Calculated properties

compound  space group  system  measured  functional  result
Mn2Co7Ge3(100) surface  I4/mmm  -  -  DFT (r2SCAN)  vacuum work function 4.6 eV
SrAlSn  P63mc  -  -  linear response in r2SCAN  r2SCAN electron-phonon coupling strength 0.67
La7Mo7O30  P-1  -  -  r2SCAN+U  formation enthalpy -2.8 eV/atom
LuHfN2  P4/mmm  -  -  phonons alone in r2SCAN, at 300 K  r2SCAN electron mean free path at 300 K 9.0 nm
TlBaMg3V3O12  C2/c  -  -  Boltzmann equation in the hybrid HSE06  wave-like tunneling fraction of κ_L at 300 K from the Boltzmann transport equation with HSE06 59.54 %; max/min LTC anisotropy at 300 K (DFT-HSE06 + BTE) 1.47; phonon thermal conductivity κ_ph in the direction where it is lowest, from the Boltzmann equation with HSE06 at 300 K 0.89 W/(m K); mean phonon Γ/ω (HSE06, 300 K) 7.3 %; orientationally averaged κ_ph at T = 300 K from the BTE with HSE06 force constants 1.06 W/(m K)
Ra6PdTe3  P-3m1  -  -  r2SCAN+rVV10  formation enthalpy -1.2 eV/atom
Li2Sr5Ca10Si4S18  R-3m  -  -  an independent-particle absorption spectrum (r2SCAN+rVV10, shifted to HSE06's gap)  theoretical absorption onset offset E_onset − E_g 0.04 eV; 589 nm birefringence 0.039; index of refraction at 589 nm 2.37
YSbO4  I41/a  -  -  DFT (r2SCAN)  calculated density 6.05 g/cm³; cohesive energy per atom 5.58 eV/atom
M'-erbium tantalate  -  -  -  DFT (r2SCAN)  shear modulus 79 GPa; E 203 GPa
GaSiSe(0001) surface  R-3m  -  -  r2SCAN+rVV10  γ_surf 0.1 J m⁻²
LiMgScWN4  Pc  -  -  hybrid DFT (HSE06)  theoretical E_gap 3.2 eV
KPOF5  P-1  -  -  hybrid DFT (HSE06)  theoretical direct gap E_g^dir 6.73 eV
BaPb3O  P4/nmm  -  -  DFT (r2SCAN)  calculated density 9.41 g/cm³; decomposition energy (negative if stable) 88 meV atom⁻¹; cohesive energy per atom 3.68 eV/atom; density of states at the Fermi level 0.39 per eV per atom
Cs2La2(SeO3)(TeO3)I4  Pm  -  -  an optimally tuned hybrid (PBE-based, with a spin-orbit correction)  theoretical difference between the minimum direct gap and the fundamental gap with the optimally tuned hybrid functional 0.12 eV
Pt2TiO6  P-31m  -  -  DFT (r2SCAN)  V/N 11 Å3/atom
ReOs3(20-21) surface  P63/mmc  -  -  DFT (r2SCAN)  γ_surf 3.8 J m⁻²
Ta2IrC  R-3m  -  -  DFT (r2SCAN)  shear modulus 129 GPa; E 337 GPa
HgIn2Se4 (mercury indium selenide)  P-42m  -  HgIn2Se4 (I-4): band gap 1.58 eV (experimental column of Table 2)  r2SCAN+rVV10  theoretical direct gap E_g^dir 1.06 eV
TiSeS  F-43m  -  -  r2SCAN+rVV10  calculated density 4.24 g/cm³; decomposition energy (negative if stable) 25 meV atom⁻¹; cohesive energy per atom 4.95 eV/atom; density of states at the Fermi level 0.04 per eV per atom
CdZnSe2  I-42d  -  -  hybrid DFT (HSE06)  magnetization M 0.0 μB per atom
Zn7BeTe8  F-43m  (331) surface  -  r2SCAN+rVV10  γ_surf 0.6 J m⁻²
Rb4Pt3S5  Fmmm  temperature: 300  -  Boltzmann equation in the hybrid HSE06  orientationally averaged κ_ph at T = 300 K from the BTE with HSE06 force constants 0.91 W/(m K); phonon thermal conductivity κ_ph in the direction where it is lowest, from the Boltzmann equation with HSE06 at 300 K 0.43 W/(m K); max/min LTC anisotropy at 300 K (DFT-HSE06 + BTE) 3.69; average phonon broadening relative to mode frequency at 300 K from the BTE with the HSE06 hybrid functional 3.47 %; wave-like tunneling fraction of κ_L at 300 K from the Boltzmann transport equation with HSE06 27.43 %
La2RuN3(101) surface  C2/c  -  -  r2SCAN+rVV10  γ_surf 1.2 J m⁻²
Nb4MoGaAl2  I4/mcm  spin-orbit: if heavy  -  anisotropic Eliashberg theory in r2SCAN  anisotropic Eliashberg T_c (r2SCAN, with any spin-orbit correction) 8.7 K